DFT results

[BLYP] GdFe3(BO3)4 (gadolinium ferroborate) [R32]: compression modulus = 146 GPa
[DFT-r2SCAN] cubic diamond (carbon): top Γ-point phonon frequency ν_max with the long-range dipole-dipole (LO-TO) correction = 1324 1/cm; vs experimental value: zone-centre LO phonon = 1333 cm⁻¹ (diamond, 300 K)
[revPBE+D3] TlAsSe2 [P2_1/c]: cell volume per atom = 26 Å3/atom; vs experimental value: volume = 27.29 Å³/atom (293 K, diffraction)
[BLYP] 3R-ZrCl2 [R3m] (remark: it relaxed far from the starting structure): unit-cell edge length a = 3.488 angstrom, unit-cell parameter c = 32.862 angstrom; vs experimental value: a = 3.382, c = 19.378 Å (3-layer polytype, single crystal, single-crystal X-ray diffraction)